Calculated properties

CsCl-type TlI (Pm-3m) by PBE+D3 → cell parameter a 4.192 angstrom; vs expt.: a = 4.2 Å (cP2)
NaSb (P21/c), on the r2SCAN+rVV10 structure by DD-r2SCANH with spin-orbit coupling → theoretical direct gap Eg^dir 1.22 eV; vs expt.: band gap 0.8 eV (monoclinic, approximate)
scheelite-type BaMoO4 (I4_1/a) by r2SCAN+D3 → theoretical band gap 4.51 eV; vs expt.: optical gap 4.43 eV (at an unstated temperature, by optical absorption, on a single crystal)
Sn4As3 (R-3m) by PBE+D3 (remark: the same as without the splitting, since it is a metal in PBE+D3) → maximum phonon frequency at Γ with the non-analytical term correction 167 1/cm